Computed values

Within DFT-PBEsol, MgMnCo2 in P4/mmm, no. 123 (-2.25% biaxial strain in the (001) plane) is found to have a lowest ω_opt(Γ) (< 0 if imaginary) of 197.4 cm-1.
AlPSnS in P3m1 was studied in DFT (LDA), where its lowest ω_opt(Γ) (< 0 if imaginary) equals 69.03 cm-1.
Within DFT (r2SCAN), NaAu2AlF6 in R-3, no. 148 is found to have a lowest ω_opt(Γ) (< 0 if imaginary) of -38.98 cm-1, an average electronic part of the relative permittivity of 3.038 and a static refractive index n(0) averaged over directions of 1.743.
Within Stillinger-Weber (force field), Hg2ZnSSe2 in Imm2, no. 44 is found to have a lowest ω_opt(Γ) (< 0 if imaginary) of 57.91 cm-1.
AgHSe in Aem2, no. 39 was studied in r2SCAN+D3(BJ), where its lowest ω_opt(Γ) (< 0 if imaginary) equals 47.85 cm-1.
CaLu2SnO6 in R3, no. 146 was studied in SevenNet-0 (machine-learned potential), where its lowest ω_opt(Γ) (< 0 if imaginary) equals 111.7 cm-1.
Within DFT-PBEsol, Y2S3 in Fddd, no. 70 is found to have a lowest ω_opt(Γ) (< 0 if imaginary) of 50.04 cm-1.
Within DFT-PBEsol, SrLa2S2F4 in I4/mmm, no. 139 (+1% biaxial strain in the (001) plane) is found to have a lowest ω_opt(Γ) (< 0 if imaginary) of 71.27 cm-1.
Sr2IrH5 in I4mm, no. 107 (+3.6% uniaxial strain along [001], other dimensions held) was studied in DFT (LDA), where its lowest ω_opt(Γ) (< 0 if imaginary) equals 109.8 cm-1.
Within HSE06+D3(BJ), ordered MgCl1.5Br0.5 in Pmm2, no. 25 is found to have a lowest ω_opt(Γ) (< 0 if imaginary) of 49.88 cm-1.
Within GFN1-xTB (tight binding), In3Al2P3As2 in Imm2, no. 44 is found to have a lowest ω_opt(Γ) (< 0 if imaginary) of 24.79 cm-1.
perovskite GdScO3 (-1% uniaxial strain along [001]) was studied in DFT-PBEsol, where its lowest ω_opt(Γ) (< 0 if imaginary) equals 82.05 cm-1.
Within DFT (r2SCAN), Au4AgSn3 in Pmm2, no. 25 (-2% uniaxial strain along [001]) is found to have a lowest ω_opt(Γ) (< 0 if imaginary) of 28.03 cm-1.
CaYCu2Ge2 in P-3m1, no. 164 was studied in SG4, where its lowest ω_opt(Γ) (< 0 if imaginary) equals 42.61 cm-1.
HfTaW in Imma, no. 74 was studied in PET-MAD-S 1.6 (machine-learned potential), where its lowest ω_opt(Γ) (< 0 if imaginary) equals 107.9 cm-1.
Within DFT-PBEsol, α-TeO2 in P41212, no. 92 (+2.4% uniaxial strain along [100], other dimensions held) is found to have a lowest ω_opt(Γ) (< 0 if imaginary) of 63.24 cm-1, an average electronic part of the relative permittivity of 5.912 and a static refractive index n(0) averaged over directions of 2.432. Measurements on unstrained TeO2 (P41212) find a refractive index of 2.26 (at 633 nm). Measurements on unstrained TeO2 (alpha, tetragonal paratellurite, P41212) find an electronic permittivity of 5.38 (single crystal, along c, 300 K, FT-IR reflectance).
V3S5Se in Cm, no. 8 was studied in r2SCAN+rVV10, where its lowest ω_opt(Γ) (< 0 if imaginary) equals 83.12 cm-1.
ordered HgS0.5Te0.5 in R3m, no. 160 was studied in DFT (r2SCAN), where its lowest ω_opt(Γ) (< 0 if imaginary) equals 15.89 cm-1.
Within PET-OMAD-S (machine-learned potential), PtCuPS2 in Cmc21, no. 36 is found to have a lowest ω_opt(Γ) (< 0 if imaginary) of 86.13 cm-1.
Within DFT (r2SCAN), Cd2Ge in Fm-3m, no. 225 is found to have a lowest ω_opt(Γ) (< 0 if imaginary) of 97.03 cm-1.
Within MACE-MPA-0 (machine-learned potential), ThCr2Si2-type LaCo2P2 in I4/mmm, no. 139 (at 6 GPa) is found to have a lowest ω_opt(Γ) (< 0 if imaginary) of 124.1 cm-1.
Within DFT-PBEsol, LaTaGe in P4/nmm is found to have a lowest ω_opt(Γ) (< 0 if imaginary) of 81.54 cm-1, a ρ_ph(300 K) in the ab plane of 33.11 μΩ·cm, a phonon-limited resistivity along the c axis at room temperature of 87.50 μΩ·cm, a λ_e-ph of 0.311 and an electron mean free path at room temperature of 5.812 nm.
CdTlAs3O6 in R3 was studied in MACE-MPA-0 (machine-learned potential), where its lowest ω_opt(Γ) (< 0 if imaginary) equals 42.06 cm-1.
Within vdW-DF3-opt1, ordered Mg0.5Hg0.5Te in P-4m2, no. 115 (+0.5% biaxial strain in the (001) plane) is found to have a lowest ω_opt(Γ) (< 0 if imaginary) of 26.74 cm-1.
Hg5S3Te2 in I-4m2 was studied in Stillinger-Weber (force field), where its lowest ω_opt(Γ) (< 0 if imaginary) equals 34.64 cm-1.
Mg3Hg2ZnS6 in P3m1, no. 156 was studied in DFT (r2SCAN), where its lowest ω_opt(Γ) (< 0 if imaginary) equals 19.41 cm-1.
Rb2CdF2Cl2 in I4/mmm, no. 139 (at 6 GPa) was studied in vdW-DF3-opt2, where its lowest ω_opt(Γ) (< 0 if imaginary) equals 61.16 cm-1.
Ga2SbSe4 in I4/m, no. 87 (on the lattice of Ga2SbS4) was studied in hybrid DFT (HSE06), where its lowest ω_opt(Γ) (< 0 if imaginary) equals -43.79 cm-1.
Within PET-MAD-S 1.6 (machine-learned potential), Ga3Al2N2Sb3 in I-4m2, no. 119 is found to have a lowest ω_opt(Γ) (< 0 if imaginary) of 22.74 cm-1.
Within DFT-PBEsol, AgCuIn2Te4 in I-4 (at 2 GPa) is found to have a lowest ω_opt(Γ) (< 0 if imaginary) of 33.66 cm-1.
Within DFT-PBEsol, Cd2HgSe3 in Imm2 is found to have a lowest ω_opt(Γ) (< 0 if imaginary) of 28.42 cm-1, an average lattice thermal conductivity at room temperature of 1.996 W m-1 K-1 and a mean κ_lat of the monoisotopic crystal at room temperature of 2.011 W m-1 K-1.
LuScCu2O2Te2 in P4mm, no. 99 (on the lattice of LuScCu2O2Se2) was studied in DFT-PBEsol, where its lowest ω_opt(Γ) (< 0 if imaginary) equals 79.52 cm-1.